Simulation summary

Ir<sub>3</sub>Rh (Pm-3m) / N12 / lowest optical phonon frequency at Γ (imaginary shown as negative): 135.0 1/cm
In<sub>4</sub>AlGaP<sub>2</sub>As<sub>4</sub> (Cm), (001) in-plane biaxial strain of -1.5% / PBE0 (remark: doubtful: the k-mesh, or the interpolation on it, may be too coarse) / calculated E<sub>g</sub>: 1.70 eV
MoF<sub>3</sub> (R-3c) / DFT-r2SCAN (remark: not the ground state) / V/N: 13.8 Å^3/atom; vs measured: volume 14.10 Å³/atom (diffraction)
BiCuO4 (Cmmm), -0.5% biaxial strain in the (001) plane / DFT-HSE06 / lowest optical phonon frequency at Γ (imaginary shown as negative): -398.9 1/cm